Simulation summary

According to SOGGA, CdZnSSe in R3m has a theoretical largest energy gap near the Fermi level of 0.468 eV and a theoretical energy separation between the highest filled and lowest empty states of 0.468 eV. In the lab, Cd0.5Zn0.5S0.5Se0.5 (wurtzite, P63mc) shows a band gap of 2.43 eV (film, 300 K, optical transmission).
At the MACE-MPA-0 (machine-learned potential) level, the (110) surface of SrHOI in Pnma (9.2 Å film) shows a surface formation energy of 0.35 J/m^2.
At the DFT-HSE06 level, the (10-10) surface of Ti6CuTe2 in P-62m (18.3 Å film) shows a theoretical band gap Eg of 0.00 eV.
According to r2SCAN+D3(BJ), a 2D sheet of orthorhombic ZnTeMoO₆ in P2₁2₁2 (1-layer-thick film) has an E_f of -1.64 eV per atom.
According to r2SCAN+rVV10, Mn substituting for Os in monoclinic OsHCl₆ in C2/m (substitution level 1/4) has a total magnetic moment per cell of 0.979 μ_B and a largest single-site spin moment (m_max) of 2.788 μ_B.
According to PBEsol+DMFT, a neutral Cu vacancy defect in cubic Cu₆SnO₈ in Fm-3m (30-atom supercell) has a largest screened d-shell local moment in the paramagnetic phase of 0.740 μ_B and a maximum equal-time d-shell moment of 0.930 μ_B.
According to DFT-HSE06, tetragonal Ca₂CuFeO₃Se (100) in P4/nmm (slab thickness = 7.6 Å) (remark: doubtful) has an E_vac − E_CBM of 3.18 eV.
At the DFT-r2SCAN level, trigonal SrCaLaFe₃O₉ in P3m1 shows a density of states within about 0.4 eV of the Fermi energy of 0.228 states/eV per atom, a DOS spin polarization near EF of -14.82 % and a largest single-site spin moment (m_max) of 3.435 μ_B.
At the DFT-HSE06 level, S substituting for O (next to 1 Co) in Sr4TiCoO8 in Cmmm (1 in 16) shows an a-axis length of 5.420 Å, a unit-cell parameter b of 12.79 Å, a c-axis length of 5.433 Å, an average distance from the impurity site to its closest neighbour of 2.238 Å and a volume change per atom of 4.184 %.
According to r2SCAN+rVV10, In substituting for Ru in CsCl-type ruthenium monoaluminide (substitution level 1/16) has a density of states within about 0.4 eV of the Fermi energy of 0.621 states/eV per atom.
At the DFT-PBEsol level, rhombohedral CaScSe₂ (11-20) in R-3m (slab thickness = 5.9 Å) shows a density of states within about 0.2 eV of the Fermi energy of 0.572 states/eV per atom.
At the rev-vdW-DF2 level, a neutral Sr vacancy defect in hexagonal SrAu₃Ag₂ in P6/mmm (36-atom simulation cell, with respect to the elemental phases) (remark: doubtful: it includes the strain energy of another functional's geometry) shows a defect formation energy of 2.80 eV.
At the DFT (LDA) level, P substituting for Se in rhombohedral Sb₄SeTe₅ in R3m (substitution level 1/4) shows a substitutional energy of 0.96 eV.
At the r2SCAN+SOC level, tetragonal SrIr₂As₂ (100) in I4/mmm (slab thickness = 6.1 Å) shows a vacuum work function of 4.17 eV.
According to TASK, monoclinic W₂Co₃CuNi₂ in C2 has a density of states within about 0.4 eV of the Fermi energy of 0.612 states/eV per atom.
At the DFT-HSE06 level, hexagonal Sc₃Ga (10-10) in P6₃/mmc (slab thickness = 10.7 Å) shows a vacuum work function of 3.25 eV.
According to HISS, Pb substituting for W (site 2 of 2) in trigonal Ti₃Nb₂W₂N₇ in P3m1 (dopant: Pb, 25%) has a density of states within about 0.4 eV of the Fermi energy of 0.267 states/eV per atom.
According to AM05, Hg substituting for Au in CsCl-type caesium auride (substitution level 1/16) (remark: doubtful: it includes the strain energy of another functional's geometry) has a substitutional energy of 0.03 eV.
At the PBE0 level, Si substituting for Sb in CsSnSb in P63mc (1 in 8) shows a total magnetic moment per cell of 1 μ_B and a largest single-site spin moment (m_max) of 0.128 μ_B.
At the SevenNet-l3i5 (machine-learned potential) level, Ag4TaNb3O12 in Im-3m shows an arithmetic mean of the Voigt and Reuss shear moduli of 76.34 GPa, a VRH-averaged elastic modulus E of 202.8 GPa, a maximum phonon frequency at Γ (simulation cell) of 864.0 1/cm, a ν_VRH of 0.328, a longitudinal sound velocity vl (polycrystalline) of 6.559 km/s and a vt (polycrystal) of 3.316 km/s.
At the DFT-r2SCAN level, In substituting for Sc in hexagonal CsScS₂ in P6₃/mmc (substitution level 1/8) shows a theoretical largest energy gap near the Fermi level of 1.770 eV and a theoretical energy separation between the highest filled and lowest empty states of 1.770 eV.
According to DFT-r2SCAN, tetragonal Ti₅CrRh₄ (101) in P4/mmm (slab thickness = 11.7 Å) (remark: doubtful) has a density of states within about 0.2 eV of the Fermi energy of 0.619 states/eV per atom, a DOS spin polarization near EF of 12.03 % and a largest single-site spin moment (m_max) of 3.364 μ_B.
According to DFT-r2SCAN, the (010) surface of MgSnZn2O4 in Cm (5.0 Å film) has an E_vac − E_CBM of 2.47 eV.
At the DFT-HSE06 level, a neutral Ta vacancy defect (site 1 of 3) in tetragonal Ta₅W₃ in P4/mmm (32-atom supercell) shows a density of states within about 0.4 eV of the Fermi energy of 0.786 states/eV per atom.